{"formula": "TiNbCuRuAl4", "sg": "P-4m2", "case": "under uniaxial strain of +1.5% in the [100] direction", "xc": "DFT-PBE", "cell volume per atom [Å^3/atom]": 15.3}
{"formula": "Ga2AlN3", "sg": "P3m1", "case": "(0001) plane strained biaxially by +2%", "xc": "PET-MAD-S 1.6 (machine-learned potential)", "remark": "without LO-TO splitting", "highest Γ-point phonon frequency [cm^-1]": 752}
{"formula": "NiAs-type CrTe", "sg": "P63/mmc", "case": "shear strain of +1.5% between the [11-20] and [0001] directions", "experimental value": "unstrained CrTe (P63/mmc): saturation moment per atom = 1.2 μB", "xc": "DFT (LDA)", "total magnetic moment per atom [μB/atom]": 1.67}
{"formula": "Ag3Cu4Al3", "sg": "P3m1", "case": "under biaxial strain of +4.5% in the (0001) plane, other dimensions fixed", "xc": "PET-MAD-S 1.6 (machine-learned potential)", "ΔE vs. the undeformed cell [meV per atom]": 38.53, "avg. in-plane stress (+ = tension) [GPa]": 8.374}
{"formula": "CsBiF6", "sg": "R-3", "case": "(0001) plane strained biaxially by -1%", "xc": "DFT-PBE", "calculated E_g (direct) [eV]": 2.951}
{"formula": "ordered MnSe0.75Te0.25", "case": "2D sheet", "xc": "DFT (LDA)", "remark": "doubtful", "vacuum work function [eV]": 4.31}
{"formula": "Sn7Ge2Si7", "sg": "P3m1", "case": "at 2 GPa", "xc": "DFT-r2SCAN", "relative volume change [%]": -3.036}
{"formula": "TlAgNiF4", "sg": "I4mm", "xc": "DFT-PBEsol", "cell volume per atom [Å^3/atom]": 14.4}
{"formula": "Pb3SnTi2O9", "sg": "Cm", "xc": "DFT (LDA)", "remark": "doubtful: it includes the strain energy of another functional's geometry", "enthalpy of formation [eV per atom]": -2.31}
{"formula": "B2 AgSc", "sg": "Pm-3m", "xc": "PET-OMat-S (machine-learned potential)", "incompressibility [GPa]": 77}
{"formula": "CdSnSe2", "sg": "P4/nmm", "xc": "rev-vdW-DF2", "average DOS within approximately ±0.2 eV of the Fermi level [states/eV per atom]": 0.263}
{"formula": "cubic LaAlO3", "sg": "Pm-3m", "experimental value": "La2Al2O6 (R-3c): formation enthalpy = -3588 kJ/mol (298 K)", "xc": "DFT-r2SCAN", "remark": "doubtful: it includes the strain energy of another functional's geometry", "enthalpy of formation [eV per atom]": -3.68}
{"formula": "LaYAl2O6", "sg": "I-42m", "case": "-1.6% uniaxial strain along [100]", "xc": "SevenNet-0+D3(BJ) (machine-learned potential)", "ΔE vs. the undeformed cell [meV per atom]": 2.235, "axial stress under uniaxial loading (tensile positive) [GPa]": -4.311}
{"formula": "ordered W0.75Mo0.25O3", "sg": "R-3", "case": "(11-20) plane strained biaxially by +2%", "xc": "DFT-PBE", "calculated band gap [eV]": 0.35}
{"formula": "Ba2TiPbO6", "sg": "P4/mmm", "xc": "DFT-PBEsol", "unit-cell edge length a [Å]": 4.144, "cell length c [Å]": 8.231, "volumetric mass density [g/cm³]": 7.349, "mean NN distance [Å]": 2.175}
{"formula": "ordered WGe0.5Si1.5", "sg": "Cm", "case": "under uniaxial strain of -1% in the [001] direction", "xc": "DFT-r2SCAN", "ΔE vs. the undeformed cell [meV per atom]": 1.680, "axial stress under uniaxial loading (tensile positive) [GPa]": -3.906}
{"formula": "FeSe", "case": "2D sheet, biaxially strained in plane by +1.5%", "xc": "DFT-PBEsol", "remark": "doubtful", "mean NN distance [Å]": 2.289, "out-of-plane distance between the outermost atoms [Å]": 2.724, "smallest first-neighbour distance of iron [Å]": 2.289, "distance from iron to the furthest atom in its first coordination sphere [Å]": 2.601}
{"formula": "ordered Mg0.5Zn0.5O", "sg": "Pmn21", "case": "(001) plane strained biaxially by -1%", "xc": "PET-OMAD-S (machine-learned potential)", "cell volume per atom [Å^3/atom]": 11.7}
{"formula": "Na3H6TaO7", "sg": "R3", "xc": "DFT-PBEsol", "calculated E_g (direct) [eV]": 4.474}
{"formula": "Cd3Se2Te", "sg": "P3m1", "case": "+3% biaxial strain in the (0001) plane, other dimensions held", "xc": "DFT-PBEsol", "remark": "without LO-TO splitting", "highest Γ-point phonon frequency [cm^-1]": 175}
{"formula": "ZrNi", "sg": "P4/nmm", "case": "external pressure of 7.5 GPa", "xc": "DFT-PBEsol", "average DOS within approximately ±0.2 eV of the Fermi level [states/eV per atom]": 0.950}
{"formula": "Cd", "sg": "R-3m", "experimental value": "Cd (P63/mmc): volume = 21.59 Å³/atom (diffraction)", "xc": "DFT-PBE", "cell volume per atom [Å^3/atom]": 23.6}
{"formula": "Y3Pd4", "sg": "R-3", "xc": "DFT-r2SCAN", "cell volume per atom [Å^3/atom]": 20.6}
{"formula": "Cs2Tl2BrCl5", "sg": "I4mm", "case": "under uniaxial strain of -1.2% in the [100] direction", "xc": "PET-OMAD-S (machine-learned potential)", "ΔE vs. the undeformed cell [meV per atom]": 0.199, "axial stress under uniaxial loading (tensile positive) [GPa]": -0.160}
{"formula": "Nb3W3Al2", "sg": "Pmm2", "xc": "rSCAN", "remark": "doubtful: it includes the strain energy of another functional's geometry", "enthalpy of formation [eV per atom]": -0.14}
{"formula": "AlBNP", "sg": "Cm", "xc": "revPBE", "average DOS within approximately ±0.2 eV of the Fermi level [states/eV per atom]": 0.132}
{"formula": "3C-SiC", "sg": "F-43m", "case": "(001) plane strained biaxially by -3%", "xc": "non-SCC DFTB (tight binding)", "lowest optical phonon frequency at Γ (imaginary shown as negative) [cm^-1]": 888.7}
{"formula": "FeCoNi", "sg": "I4mm", "xc": "EAM (force field)", "lowest optical phonon frequency at Γ (imaginary shown as negative) [cm^-1]": 179.8}
{"formula": "SbPO5", "sg": "Cc", "xc": "HSE06@PBE", "calculated E_g (direct) [eV]": 3.223}
{"formula": "ordered Cd0.75Zn0.25Se", "sg": "Pm", "case": "under uniaxial strain of +0.8% in the [100] direction", "xc": "PET-OMAD-S (machine-learned potential)", "ΔE vs. the undeformed cell [meV per atom]": 0.359, "axial stress under uniaxial loading (tensile positive) [GPa]": 0.557}
{"formula": "B2 BeNi", "xc": "AM05", "average DOS within approximately ±0.2 eV of the Fermi level [states/eV per atom]": 0.481, "⟨v_F⟩ [10⁵ m/s]": 4.353}
{"formula": "La2ScAlO6", "sg": "P4/mmm", "xc": "DFT-PBE", "enthalpy of formation [eV per atom]": -3.31}